Computed values

r2SCAN and r2SCAN+rVV10 predicts that Ca4MgTe5 (space group R-3m) has a high-frequency dielectric constant of 6.22, an ionic permittivity of 6.70, a refraction index of 2.49, a Δn of 0.002, a R (below Eg) of 0.183 and an optical polarizability of 46.6 Å³ per formula unit.
r2SCAN meta-GGA gives Lu₆Si₄O₁₇ (space group P2/c, no. 13) a high-frequency dielectric constant of 3.25, an ionic permittivity of 6.48, a refraction index of 1.80, a Δn of 0.029, a R (below Eg) of 0.082 and an optical polarizability of 35.1 Å³ per formula unit.
r2SCAN meta-GGA gives SrIr₂P₂ (space group P3₂21, no. 154) a high-frequency dielectric constant of 32.7, an ionic permittivity of 13.0, a refraction index of 5.72, a Δn of 0.602, a R (below Eg) of 0.493 and an optical polarizability of 20.3 Å³ per formula unit.
r2SCAN+U+rVV10 and HSE06 predicts that CrSn₂F₆ (space group P-1, no. 2) has a high-frequency dielectric constant of 3.13, an ionic permittivity of 6.72, a refraction index of 1.77, a Δn of 0.127, a R (below Eg) of 0.077 and an optical polarizability of 13.8 Å³ per formula unit.
r2SCAN+U and HSE06 gives vanadium dioxide (VO₂) (space group P-1, no. 2) a high-frequency dielectric constant of 5.68, an ionic permittivity of 24.9, a refraction index of 2.38, a Δn of 0.335, a R (below Eg) of 0.167 and an optical polarizability of 4.87 Å³ per formula unit. Experimentally, VO2 (P21/c) has an electronic permittivity of 9.7 and a refractive index of 2.76 (at 3400 nm).
r2SCAN and HSE06 gives CuAl2O4 (space group I41/amd) a high-frequency dielectric constant of 3.57, an ionic permittivity of 28.1, a refraction index of 1.89, a Δn of 0.014, a R (below Eg) of 0.095 and an optical polarizability of 7.19 Å³ per formula unit.
r2SCAN meta-GGA gives Tl₆TeO₆ (space group R-3, no. 148) a high-frequency dielectric constant of 6.78, an ionic permittivity of 19.8, a refraction index of 2.60, a Δn of 0.045, a R (below Eg) of 0.198 and an optical polarizability of 39.8 Å³ per formula unit.
HSE06 hybrid DFT predicts that 3R-WSe2 (space group R3m) has a high-frequency dielectric constant of 11.4, a refraction index of 3.37, a Δn of 1.279, a R (below Eg) of 0.294 and an optical polarizability of 11.5 Å³ per formula unit. As measured, WSe2 (P63/mmc) has a refractive index of 4.5. As measured, WSe2 (layered, uniaxial, P63/mmc) has a size of the birefringence of 1.34 (at 1550 nm, optically negative, spectroscopic ellipsometry).